DFT results

formula & symmetry & system & method & remark & result & experiment \\
\hline
IrSbTe & P213, cubic & ε_biax = +2% in the (111) plane, all other strains zero & HSE06 & - & computed direct band gap 1.661 eV; hole effective mass (harmonic mean over directions) 0.259 mₑ; strain energy per atom 17.19 meV per atom; mean in-plane normal stress in the tension-positive convention 6.016 GPa & - \\
Na3LuCl6 & R3, rhombohedral & - & r2SCAN0 & - & computed direct band gap 7.954 eV & - \\
C6H10Cl4N4Pt & P-1, triclinic & at a pressure of 3 GPa & LDA & - & computed direct band gap 2.285 eV & - \\
Sr4SeTe3 & Cmmm, orthorhombic & uniaxial [100] strain of -2.4% & BLYP+D3 & - & computed direct band gap 2.095 eV & - \\
Ta3NbSn2O12 & P1, triclinic & - & HSE06 & - & computed direct band gap 2.931 eV & - \\
CaTeF6 & C2/m, monoclinic & - & DD-RSH-CAM & - & computed direct band gap 8.475 eV; median energy of optical excitations 13.18 eV & - \\
Mg6SeS2Te3 & P31m & +1% biaxial strain in the (0001) plane & r2SCAN0 & - & computed direct band gap 3.501 eV & - \\
Ba2LiO2F & R-3m, rhombohedral & - & DD-r2SCANH & - & computed direct band gap 6.574 eV & - \\
IrSeF & P3m1 & - & rev-vdW-DF2 & - & computed direct band gap 1.720 eV & - \\
PbMg2Se2Te & Immm & - & LDA & - & computed direct band gap 1.244 eV & - \\
OsS2 & Pnnm, orthorhombic & - & optB86b-vdW & - & computed direct band gap 0.798 eV & - \\
Lu2Cu2SrPbS6 & Amm2, orthorhombic & uniaxial [100] strain of +1.5%, laterally clamped & HSE06 & - & computed direct band gap 2.686 eV; hole effective mass (harmonic mean over directions) 1.440 mₑ; strain energy per atom 1.624 meV per atom; uniaxial stress (tension positive) 1.594 GPa & - \\
AgIn3As2Te2 & P-4m2, tetragonal & - & r²SCAN & doubtful: the gap is so narrow that the bands may be crossed or inverted & computed direct band gap 0.018 eV & - \\
PbBPO5 & P3121, trigonal & - & r²SCAN & - & computed direct band gap 5.225 eV & - \\
Lu3AlO6 & Cmc21, orthorhombic & (100) in-plane biaxial strain of +2.4% & HSE06 & - & computed direct band gap 5.797 eV; strain energy per atom 14.33 meV per atom; mean in-plane normal stress in the tension-positive convention 7.677 GPa & - \\
Rb2PbCd2Se4 & C2/m & at 2 GPa & TASK & - & computed direct band gap 2.899 eV & - \\
ZnAl2Se4 & R-3m & - & DD-RSH-CAM & - & computed direct band gap 2.525 eV & ZnAl2Se4 (I-4): band gap = 3.52 eV (13 K, optical energy gap) \\
AgBC4N4 & P-43m, cubic & at a pressure of 3 GPa & WC & - & computed direct band gap 4.238 eV & - \\
CaMgZr2O6 & Pmn21, orthorhombic & - & HSE06 & - & computed direct band gap 5.735 eV & - \\
BiCl5 & P63/mmc, hexagonal & - & HSE06+D3 & - & computed direct band gap 1.787 eV & - \\
KBaP & F-43m, cubic & (110) in-plane biaxial strain of -1.2% & rSCAN & - & computed direct band gap 1.497 eV & - \\
Ba2GeS3 & C2/c, monoclinic & constrained to the Sr2GeS3 lattice & rSCAN & - & computed direct band gap 2.116 eV & - \\
RbAgSiH6 & P312, trigonal & - & rMS-RPBEl & - & computed direct band gap 1.547 eV & - \\
RbRhS2 & R-3m, rhombohedral & - & GW (G0W0 from r2SCAN) & - & computed direct band gap 2.057 eV & - \\
Ca3N2 & P63/mmc & - & HSE06 & - & computed direct band gap 2.336 eV; median energy of optical excitations 5.829 eV & Ca3N2 (α, anti-bixbyite, Ia-3): band gap = 1.55 eV \\
Zn3STe2 & P3m1, trigonal & uniaxial [1-100] strain of +1% & HSEsol & - & computed direct band gap 1.062 eV & - \\
As2SO2 & C2, monoclinic & (001) in-plane biaxial strain of +3% & HSE06+D3 & - & computed direct band gap 3.932 eV; hole effective mass (harmonic mean over directions) 1.134 mₑ; strain energy per atom 7.523 meV per atom; mean in-plane normal stress in the tension-positive convention 1.898 GPa & - \\
CsKNa2Mg4As4 & I4mm & - & PBEsol & - & computed direct band gap 0.864 eV & - \\
InSc3N4 & Imm2, orthorhombic & - & r²SCAN & - & computed direct band gap 2.075 eV & - \\
Fr3RbK2Bi2 & P3m1, trigonal & - & mBEEF & doubtful: the gap is so narrow that the bands may be crossed or inverted & computed direct band gap 0.262 eV & - \\
chalcopyrite AgGaS2 & - & uniaxial [100] strain of +1% & HSEsol & - & computed direct band gap 2.133 eV & unstrained AgGaS2 (I-42d): band gap = 2.73 eV \\
YCuS2 & R-3m, rhombohedral & - & mBEEF & - & computed direct band gap 2.814 eV & - \\